DFT results

Ag2SnSTe2 in Cmc21 / r2SCAN+D3(BJ) (remark: doubtful: it includes the strain energy of another functional's geometry) / E_f: -0.2 eV atom⁻¹
barium metatitanate in #12 / r2SCAN+D3(BJ)-ATM / E_f: -3.3 eV atom⁻¹ [measured: BaTiO3 (P4mm): formation enthalpy = -1659.8 kJ/mol, or -3.4405 eV/atom (298 K)]
Cs2LiSb in Cmcm / revTPSS / E_f: -0.5 eV atom⁻¹
Mg3Au2In4 in #12 / MACE-MPA-0 (machine-learned potential) (remark: doubtful: it relaxed to a cell whose proportions differ from the given one's by over 8%) / E_f: -0.3 eV atom⁻¹
Zr5Ta3C4 in #8 / MS-PBEl / E_f: -0.6 eV atom⁻¹
Ru2Rh2Co5Pt in #12 / MACE-MPA-0 (machine-learned potential) / E_f: 0.1 eV atom⁻¹
Ta4TiV3Fe4 in #10 / PET-OMat-S (machine-learned potential) / E_f: -0.2 eV atom⁻¹
Y2Cu4AlGa3 in #38 / PET-OMAD-S (machine-learned potential) / E_f: -0.4 eV atom⁻¹
YScAs in P4/nmm / PET-MAD-S 1.6 (machine-learned potential) / E_f: -1.2 eV atom⁻¹
B4AsP3 in P-43m / r²SCAN / E_f: -0.4 eV atom⁻¹
BaSr3Cu2O6 in #5 / LDA (remark: doubtful: it includes the strain energy of another functional's geometry) / E_f: -2.5 eV atom⁻¹
Ti5V3N2 in #139 / PBEsol / E_f: -0.7 eV atom⁻¹
YScIrZn in #216 / HSE06 (remark: doubtful: it includes the strain energy of another functional's geometry) / E_f: -0.7 eV atom⁻¹
Sn2SiGeO6 in #12 / rev-vdW-DF2 / E_f: -1.8 eV atom⁻¹
TiSn7O16 in #5 / HSE06 / E_f: -1.9 eV atom⁻¹
InVSe2 in #187 / PBEsol / E_f: -0.6 eV atom⁻¹
CaIrSn in #129 / MACE-MPA-0 (machine-learned potential) / E_f: -0.5 eV atom⁻¹
ScHfP2 in #141 / PBEsol / E_f: -1.5 eV atom⁻¹
Hf2VCN2 in #156 / PBEsol / E_f: -1.4 eV atom⁻¹
bismuth disulfide in #12 / r2SCAN+D3(BJ) / E_f: -0.4 eV atom⁻¹
SrCa3Pd2Ni2As8 in Cm / MACE-MPA-0 (machine-learned potential) / E_f: -0.7 eV atom⁻¹
FePt4Ni3 in #139 / HSE06 (remark: doubtful: it includes the strain energy of another functional's geometry) / E_f: -0.4 eV atom⁻¹
Ti4VPd3 in #123 / HSE06 (remark: doubtful: it includes the strain energy of another functional's geometry) / E_f: -0.4 eV atom⁻¹
Mn11FePt4Pd2Ni2 in #107 / PBEsol (remark: doubtful) / E_f: -0.1 eV atom⁻¹
Ca3PClIBr in Pmmm / PBEsol+D3(BJ) / E_f: -2.0 eV atom⁻¹
SrCa3Zn2 in #123 / PBEsol / E_f: -0.1 eV atom⁻¹
Mg6ZnInGa in P-62c / HSE06 / E_f: -0.1 eV atom⁻¹
SrCu in #166 / PET-MAD-S 1.6 (machine-learned potential) / E_f: -0.1 eV atom⁻¹
Hf3Zr5N8 in #156 / r2SCAN+SOC / E_f: -1.9 eV atom⁻¹
Tl2LiAgBr2Cl2 in #25 / HSE06 / E_f: -1.1 eV atom⁻¹
Ca2Al3GaB4O14 in R3 / BEEF-vdW (remark: doubtful: it includes the strain energy of another functional's geometry) / E_f: -2.8 eV atom⁻¹
HfTiO4 in I41md / PBEsol / E_f: -3.3 eV atom⁻¹ [measured: HfTiO4 (orthorhombic alpha-PbO2 type, disordered, Pbcn): formation enthalpy = -2034 kJ/mol (powder, 298 K, oxide-melt solution calorimetry with tabulated oxide enthalpies)]